Calculated properties

We ran HSE12s on MnNi5 [P-62m] (under biaxial strain of -0.75% in the (0001) plane) (remark: doubtful) and found that its volume is 12.8 Å³ per atom.
When LiYbTe2 [R-3m] is calculated with BEEF-vdW, the volume is 28.3 Å³ per atom.
When Y2BiO2 [I4/mmm] (ε_[100] = +2.4%, uniaxial) is calculated with PBEsol, the volume is 19.8 Å³ per atom.
We ran r2SCAN on SrZrTeO6 [P312] and found that its volume is 14.9 Å³ per atom.
As measured, C3H12GaN (R3m) has a volume of 9.78 Å³/atom (150 K, diffraction). We ran HSE06+D3 on C3H12GaN [R3m] and found that its volume is 9.3 Å³ per atom.
We ran PBEsol on Pb2ZnTe3 [Immm] and found that its volume is 29.7 Å³ per atom.
We ran r2SCAN+D3(BJ) on AsTe [Fm-3m] (ε_[001] = +0.5%, uniaxial) and found that its volume is 25.3 Å³ per atom.
In the lab, CdGeO3 (C2/c) shows a volume of 13.41 Å³/atom (diffraction). We ran MACE-MPA-0 (machine-learned potential) on CdGeO3 perovskite [Pnma] and found that its volume is 10.8 Å³ per atom.
When PtCd2Ag2 [Cm] is calculated with HSEsol, the volume is 17.3 Å³ per atom.
We ran PET-MAD-S 1.6 (machine-learned potential) on InAt [Fm-3m] and found that its volume is 43.1 Å³ per atom.
We ran PBEsol on MgGeSbAs [Ama2] (C2-type order, 58% pairs of dissimilar atoms) and found that its volume is 27.9 Å³ per atom.
When Ti5Ir3Ga2 [P3m1] is calculated with PET-OMat-S (machine-learned potential), the volume is 15.8 Å³ per atom.
We ran r2SCAN on Hf2TiPd2Ni2Sb4 [Pm] (under 4 GPa) and found that its volume is 18.5 Å³ per atom.
We ran HSE06 on NaB6C [Amm2] (under biaxial strain of +3% in the (001) plane) and found that its volume is 8.4 Å³ per atom.
When Hf2S2SeTe [Pm] (Pm-type order, 60% pairs of dissimilar atoms) is calculated with rVV10, the volume is 25.7 Å³ per atom.
Experimentally, C7H5ClO2 (P21) has a volume of 11.10 Å³/atom (298 K, diffraction). We ran HSE06+D3 on C7H5ClO2 [P2_1] and found that its volume is 10.8 Å³ per atom.
Experiment gives unstrained CsPbBr3 (Pnma) a volume of 39.83 Å³/atom (diffraction). When CsPbBr3 [Cmcm] (ε_[100] = -2%, uniaxial) is calculated with PET-OMat-S (machine-learned potential), the volume is 40.4 Å³ per atom.
We ran PET-OMat-S (machine-learned potential) on Rb4PtAs2 [R-3m] (under 3 GPa) and found that its volume is 35.5 Å³ per atom.
We ran r2SCAN on MoCo3Si4 [R3] (+0.5% biaxial strain in the (0001) plane) and found that its volume is 11.8 Å³ per atom.
When La4CuO7 [C2/m] (under 20 GPa) is calculated with PET-OMat-S (machine-learned potential), the volume is 13.5 Å³ per atom.
When ZrO2 (P21/c) is measured, the volume is 11.73 Å³/atom (298 K, diffraction). When monoclinic ZrO2 [P2_1/c] is calculated with r2SCAN, the volume is 11.8 Å³ per atom.
We ran r2SCAN+rVV10 on Cs3SO4H [P-43m] and found that its volume is 23.0 Å³ per atom.
Experiment gives unstrained SnSe2 (P-3m1) a volume of 25.73 Å³/atom (diffraction). When 1T-SnSe2 [P-3m1] (under biaxial strain of +1.5% in the (10-10) plane) is calculated with HSE06+D3, the volume is 27.6 Å³ per atom.
We ran PBEsol on TaPtSi [P-62m] and found that its volume is 15.0 Å³ per atom.